formula, space group, theory, result, experimental value
chalcopyrite LiInTe2, I-42d, PBE+D3(BJ), shear modulus (Hill average) 12.51 GPa; Young's modulus (Hill average) 32.92 GPa; elastic constant C11 38.68 GPa; elastic constant C12 23.46 GPa; elastic constant C13 25.26 GPa; elastic constant C33 43.38 GPa, -
Sb2Te3, Pnma, SevenNet-0+D3(BJ) (machine-learned potential), volume 31.6 Å³ per atom, "Sb2Te3 (R-3m): volume = 31.97 Å³/atom (302 K, diffraction)"